{"compound": "hcp Rh", "system": "under 4 GPa", "method": "r2SCAN meta-GGA", "lattice constant a [Å]": 2.691, "lattice constant c [Å]": 4.330, "density [g/cm³]": 12.59, "mean distance to the nearest neighbour [Å]": 2.665, "shortest distance from Rh to its first shell of neighbours [Å]": 2.665, "longest distance from Rh to its first shell of neighbours [Å]": 2.691, "expt.": "Rh (Fm-3m) at ambient pressure: density 12.44 g/cm³ (298 K)"}
{"compound": "Ca2Ta2O7", "space_group": "No. 63", "system": "under 20 GPa", "method": "r2SCAN meta-GGA", "lattice constant a [Å]": 3.803, "lattice constant b [Å]": 25.50, "lattice constant c [Å]": 5.399, "density [g/cm³]": 7.030, "mean distance to the nearest neighbour [Å]": 1.970, "mean distance from the Ca site to its first shell of neighbours [Å]": 2.536}
{"compound": "Sr2NiCu", "space_group": "No. 160", "method": "DFT (PBEsol)", "lattice constant a [Å]": 4.154, "lattice constant c [Å]": 23.09, "density [g/cm³]": 4.295, "mean distance to the nearest neighbour [Å]": 2.742}
{"compound": "LaTi2Ir3", "space_group": "No. 123", "method": "r2SCAN meta-GGA", "lattice constant a [Å]": 3.086, "lattice constant c [Å]": 10.83, "density [g/cm³]": 13.06, "mean distance to the nearest neighbour [Å]": 2.693}
{"compound": "ScCuTe2", "space_group": "No. 113", "method": "r2SCAN meta-GGA", "lattice constant a [Å]": 6.635, "lattice constant c [Å]": 4.574, "density [g/cm³]": 5.997, "mean distance to the nearest neighbour [Å]": 2.732}
{"compound": "Al3P2As", "space_group": "P3m1", "system": "at 3 GPa", "method": "r2SCAN meta-GGA", "lattice constant a [Å]": 3.875, "lattice constant c [Å]": 9.491, "density [g/cm³]": 2.931, "mean distance to the nearest neighbour [Å]": 2.357, "shortest distance from As to its first shell of neighbours [Å]": 2.397, "longest distance from As to its first shell of neighbours [Å]": 2.424}
{"compound": "cassiterite (SnO2)", "method": "HSE06 hybrid DFT", "lattice constant a [Å]": 4.755, "lattice constant c [Å]": 3.188, "density [g/cm³]": 6.942, "mean distance to the nearest neighbour [Å]": 2.059, "shortest distance from O to its first shell of neighbours [Å]": 2.059, "longest distance from O to its first shell of neighbours [Å]": 2.060, "expt.": "a = 4.761, c = 3.201 Å (tetragonal, polycrystal, minority phase in sintered SnTe pellet, powder XRD Rietveld), density 7 g/cm³ (cassiterite, synthetic)"}
{"compound": "alpha-SrSiO3", "space_group": "C2/c", "method": "r2SCAN meta-GGA", "lattice constant a [Å]": 12.35, "lattice constant b [Å]": 7.152, "lattice constant c [Å]": 10.89, "density [g/cm³]": 3.648, "mean distance to the nearest neighbour [Å]": 1.782, "β of the conventional cell [°]": 111.6, "expt.": "a = 12.305, b = 7.129, c = 10.861 Å (single crystal, single-crystal diffraction, on the paper's own axes), density 3.65 g/cm³ (monoclinic)"}
{"compound": "VFe3", "space_group": "No. 221", "system": "-0.5% [111] uniaxial strain", "method": "r2SCAN meta-GGA", "remark": "doubtful", "lattice constant a [Å]": 3.649, "density [g/cm³]": 7.466, "mean distance to the nearest neighbour [Å]": 2.568, "shortest distance from V to its first shell of neighbours [Å]": 2.568, "longest distance from V to its first shell of neighbours [Å]": 2.593, "mean transverse strain [%]": 0.957}
{"compound": "InGa4N2As3", "space_group": "No. 160", "method": "r2SCAN meta-GGA", "lattice constant a [Å]": 3.742, "lattice constant c [Å]": 46.82, "density [g/cm³]": 5.671, "mean distance to the nearest neighbour [Å]": 2.217, "shortest distance from As to its first shell of neighbours [Å]": 2.353, "longest distance from As to its first shell of neighbours [Å]": 2.543}
{"compound": "BaPtZn", "space_group": "No. 63", "method": "r2SCAN meta-GGA", "lattice constant a [Å]": 4.429, "lattice constant b [Å]": 7.705, "lattice constant c [Å]": 9.158, "density [g/cm³]": 8.453, "mean distance to the nearest neighbour [Å]": 2.853, "mean distance from Zn to its 3 nearest neighbours [Å]": 2.563}
{"compound": "AgInC4N4", "space_group": "No. 215", "system": "under 6 GPa", "method": "r2SCAN meta-GGA", "lattice constant a [Å]": 6.117, "density [g/cm³]": 2.371, "mean distance to the nearest neighbour [Å]": 1.331, "shortest distance from Ag to its first shell of neighbours [Å]": 2.081, "longest distance from Ag to its first shell of neighbours [Å]": 2.081, "change in volume [%]": -12.80}